- ZnSb2O6 (P42/mnm): PBEsol calculated min. direct gap 0.82 eV [expt.: band gap 3.38 eV (tri-rutile, single crystal, optical absorption)]